Calculated properties

cubic perovskite PbSnO3 (space group Pm-3m) by r²SCAN+rVV10 → mean atomic volume 13.5 Å^3/atom [observed: PbSnO3 (Fd-3m): volume = 15.39 Å³/atom (diffraction)]
orthorhombic Hg₈S₃O₂SeTe₂ (space group Pmm2) by PBEsol → mean atomic volume 25.6 Å^3/atom
MgLa2CoAu (space group P4/mmm) by r2SCAN → mean atomic volume 25.8 Å^3/atom
monoclinic hafnium titanium vanadium nitride Hf₄TiVN₄ (space group Cm) by PBEsol → mean atomic volume 12.5 Å^3/atom
trigonal Hf₂Nb₂CN (space group P3m1) by MACE-MPA-0 (machine-learned potential) → mean atomic volume 15.0 Å^3/atom
trigonal ScPbIO₆ (space group P312) by r2SCAN → mean atomic volume 14.7 Å^3/atom
monoclinic C₃₀H₁₈ (space group P2₁/c), at 2 GPa by r²SCAN+D3(BJ) → mean atomic volume 8.2 Å^3/atom [observed: C30H18 (P21/c) at ambient pressure: volume = 9.30 Å³/atom (100 K, diffraction)]
cubic intermetallic MnRh₂Ga (space group Fm3̄m), all spins aligned parallel by r²SCAN-L → mean atomic volume 13.8 Å^3/atom
tetragonal intermetallic Au₃Cd (space group I4/mmm), +2% [110] uniaxial strain by r2SCAN → mean atomic volume 18.2 Å^3/atom [observed: unstrained Au3Cd (P4/mmm): volume = 17.46 Å³/atom (diffraction)]
Cd6TiO8 (space group Fm-3m) by PBEsol → mean atomic volume 13.4 Å^3/atom
Os4IrCoSi2 (space group P-4m2) by PBEsol → mean atomic volume 13.1 Å^3/atom
Na2LiAg3C6 (space group R32) by PET-OMat-S+D3(BJ) (machine-learned potential) → mean atomic volume 19.3 Å^3/atom
orthorhombic cesium thallium copper fluoride CsTlCu₂F₄ (space group I222) by PBEsol → mean atomic volume 19.7 Å^3/atom
monoclinic intermetallic Co₂AgNi₅ (space group P2) by PET-OMat-S (machine-learned potential) → mean atomic volume 11.6 Å^3/atom
orthorhombic gallium niobium fluoride GaNbF₈ (space group Cmmm) by rev-vdW-DF2 (remark: doubtful: two programs disagree under rev-vdW-DF2) → mean atomic volume 12.8 Å^3/atom
ZrCl2 (space group Fmm2) by rVV10 → mean atomic volume 22.1 Å^3/atom [observed: ZrCl2 (R3m): volume = 21.33 Å³/atom (diffraction)]
URh2Si2 (space group I4/mmm) by rVV10 → mean atomic volume 16.7 Å^3/atom [observed: volume = 16.10 Å³/atom (diffraction)]
tetragonal LuCu₂GeP (space group I4mm) by r2SCAN → mean atomic volume 15.5 Å^3/atom
LaPtBiO (space group P4/nmm) by MACE-MPA-0 (machine-learned potential) (remark: doubtful: it relaxed to a cell whose proportions differ from the given one's by over 8%) → mean atomic volume 21.8 Å^3/atom
orthorhombic intermetallic RhCu₃Ag₂ (space group Amm2) by r2SCAN → mean atomic volume 13.8 Å^3/atom
hexagonal intermetallic Sc₃PtCu₂Al₃ (space group P6̄2m) by MS-B86bl → mean atomic volume 17.2 Å^3/atom
tetragonal silver copper phosphide AgCu₅P (space group P4/mmm), +2.4% equibiaxial strain in (100) by PBEsol → mean atomic volume 13.3 Å^3/atom
AgCu2AsTe4 (space group I-42m) by SG4 → mean atomic volume 27.1 Å^3/atom
β-iron disilicide, -3% equibiaxial strain in (010) by r2SCAN → mean atomic volume 11.7 Å^3/atom [observed: unstrained FeSi2 (Cmce): volume = 12.54 Å³/atom (diffraction)]
BaPb4S5 (space group Immm) by WC → mean atomic volume 27.2 Å^3/atom
monoclinic C₂₂H₁₈B₂ (space group P2₁/c), at 2 GPa by r²SCAN+D3(BJ) → mean atomic volume 8.1 Å^3/atom [observed: C22H18B2 (P21/c) at ambient pressure: volume = 9.31 Å³/atom (108 K, diffraction)]
Cu4S3 (space group I41/amd) by r2SCAN → mean atomic volume 19.1 Å^3/atom
monoclinic Ti₆TeS (space group Pm) by PBEsol → mean atomic volume 16.3 Å^3/atom
monoclinic Sc₂Sb₂Se₃Te₃ (space group Pm), at 1 GPa by rev-vdW-DF2 → mean atomic volume 27.4 Å^3/atom
rhombohedral carbonyl sulphide (COS) (space group R3m) by HSE06+D3 → mean atomic volume 22.9 Å^3/atom
trigonal intermetallic Zr₂PdMn₃Al₂ (space group P3m1) by r2SCAN (remark: doubtful) → mean atomic volume 17.4 Å^3/atom
rhombohedral potassium magnesium antimonide KMg₄Sb₃ (space group R3̄m) by HSE06 → mean atomic volume 30.5 Å^3/atom